Simulation summary

Ga1 In2 N3 [P3m1, #156] by GGA-PBEsol => c44 51.83 GPa, νH 0.317, empirically estimated Vickers hardness 9.249 GPa, vL (polycrystal) 5.838 km/s, polycrystalline shear wave velocity 3.024 km/s, θD from the mean sound velocity 417.1 K
Co1 Fe1 Ni2 [R-3m, #166] by GGA-PBE => mean density of states in a window of roughly ±0.2 eV centred on EF 1.041 states/eV per atom, Fermi velocity averaged over the Fermi surface 3.086 10⁵ m/s, near-EF spin polarization -62.44 %, maximum spin magnetic moment on a single atom 2.403 Bohr magnetons
MgCo6Ge6 [P6/mmm], +1.5% biaxial strain in the (0001) plane by GGA-PBEsol => unit cell dimension a 5.068 Å, lattice constant c 7.577 Å, density ρ 8.017 g/cm3, mean nearest-neighbour (NN) spacing 2.416 Å, minimum distance from Ge to its nearest neighbors 2.393 Å, longest Ge–neighbour distance in the first coordination sphere 2.619 Å; vs experimental value: unstrained MgCo6Ge6 (P6/mmm): a = 5.071, c = 7.745 Å (diffraction)
GeGa2Te4 [R-3m] by rVV10 => ΔEf -0.14 eV/atom
Cu2 O2 Pb1 [C2/c, #15], biaxial ε∥ = -1.5%, (010) plane by r²SCAN => calculated band gap 0.83 eV; vs experimental value: unstrained Cu2 O2 Pb1 (C2/c): band gap = 1.7 eV (powder, optical measurement)
Co1 Rh1 [R-3m, #166], +1.6% [0001] uniaxial strain, lateral dimensions fixed by GGA-PBEsol (remark: doubtful) => E_strain 3.769 meV atom⁻¹
LiCu7O4 [C2/m] by MACE-MPA-0 (machine-learned potential) => GH 11.82 GPa, polycrystalline Young's modulus (Hill) 34.13 GPa, νH 0.444, vL (polycrystal) 4.646 km/s, polycrystalline shear wave velocity 1.472 km/s, θD from the mean sound velocity 211.7 K
ordered Mg0.8Cd0.2O [Immm, #71], at 4 gigapascals by SevenNet-l3i5+D3(BJ) (machine-learned potential) => average volume per atom 10.0 Å3/atom
Nb1 O8 Ta2 Zr1 [P-4m2, #115] by GGA-PBE => calculated band gap 0.00 eV
La1 O6 Sc2 Y1 [I-42m, #121] by GGA-PBEsol => ΔEf -3.51 eV/atom
zinc(II) oxide [P6_3mc, #186] by GLLB-SC => calculated band gap 2.24 eV; vs experimental value: ZnO (phase not stated): band gap = 3.2 eV (near room temperature)
Nb1 S1 Se3 W1 [P3m1, #156], biaxial ε∥ = +2%, (0001) plane by r²SCAN => mean density of states in a window of roughly ±0.2 eV centred on EF 0.489 states/eV per atom
C15 ScNi2 by GGA-PBE => mean density of states in a window of roughly ±0.2 eV centred on EF 0.763 states/eV per atom
Al1 In1 O3 [R3c, #161] by PBE0@PBE => calculated direct band gap 4.516 eV
Fe3CoNi2 [P3m1] by WC => mean density of states in a window of roughly ±0.2 eV centred on EF 1.361 states/eV per atom, near-EF spin polarization 6.76 %, maximum spin magnetic moment on a single atom 2.136 Bohr magnetons
B2 Co2 Fe3 Ni1 [P2_1, #4] by GGA-PBE => unit cell dimension a 4.415 Å, b 5.265 Å, lattice constant c 6.614 Å, β angle of the conventional unit cell 90.40 deg
AuCu3-type YSn3 [Pm-3m] by optB88-vdW (remark: doubtful) => mean density of states in a window of roughly ±0.2 eV centred on EF 0.516 states/eV per atom
Al2NP [P-6m2] by PBE+D3(BJ) => ΔEf 0.18 eV/atom
CdZnTe2 [P3m1], -1.5% biaxial strain in the (0001) plane by PET-OMAD-S (machine-learned potential) => E_strain 3.881 meV atom⁻¹, mean biaxial stress (tension positive) -1.336 GPa
ordered Mg0.5Zn0.5Se [P3m1, #156] by vdW-DF2 => c33 83.98 GPa, c44 17.83 GPa
Al3PAs2 [P3m1] by GW (G0W0 from PBE) => calculated band gap 2.02 eV
Fe1 Mn1 Te2 [P-3m1, #164], biaxial ε∥ = -1%, (0001) plane by r2SCAN+rVV10 => mean density of states in a window of roughly ±0.2 eV centred on EF 0.307 states/eV per atom, near-EF spin polarization 72.32 %, maximum spin magnetic moment on a single atom 3.877 Bohr magnetons
Pd8Ge3Si [Pmm2], at 4 GPa by r²SCAN => unit cell dimension a 4.332 Å, b 5.583 Å, lattice constant c 7.173 Å, density ρ 10.51 g/cm3, mean nearest-neighbour (NN) spacing 2.501 Å, minimum distance from Pd to its nearest neighbors 2.388 Å
germanium-II by PET-OMat-S (machine-learned potential) => lowest zone-centre optic mode frequency (negative when imaginary) 91.87 cm⁻¹
P2Se5 [Fdd2], -1.2% biaxial strain in the (100) plane by optB88-vdW => average volume per atom 28.4 Å3/atom; vs experimental value: unstrained P2Se5 (P21/c): volume = 26.97 Å³/atom (295 K, diffraction)
C1 Fe1 Sb1 Te1 [Pmn2_1, #31] by HSE => magnetic moment per atom 0.02 μB/atom
Ge1 In2 Mg1 O6 [P-6m2, #187], at 8 gigapascals by PET-OMAD-S+D3(BJ) (machine-learned potential) => average volume per atom 11.2 Å3/atom
Co1 O1 Pd1 Se1 [R3m, #160], +1.5% [0001] uniaxial strain, lateral dimensions fixed by WC => mean density of states in a window of roughly ±0.2 eV centred on EF 0.729 states/eV per atom, Fermi velocity averaged over the Fermi surface 1.950 10⁵ m/s
CoAg [Cmmm] by GGA-PBE => ΔEf 0.50 eV/atom
InSc3O6 [Cm], on the lattice of InGa3O6 by GGA-PBEsol => calculated band gap 3.57 eV
Ag1 As1 Ba1 [P6_3/mmc, #194], biaxial ε∥ = -1.5%, (10-10) plane by MACE-MPA-0 (machine-learned potential) => average volume per atom 27.7 Å3/atom; vs experimental value: unstrained Ag1 As1 Ba1 (P63/mmc): volume = 27.32 Å³/atom (diffraction)
C2 Ga1 V1 [P3m1, #156], biaxial ε∥ = +1.2%, (0001) plane by GGA-PBEsol => mean density of states in a window of roughly ±0.2 eV centred on EF 0.289 states/eV per atom, E_strain 3.579 meV atom⁻¹, mean biaxial stress (tension positive) 4.202 GPa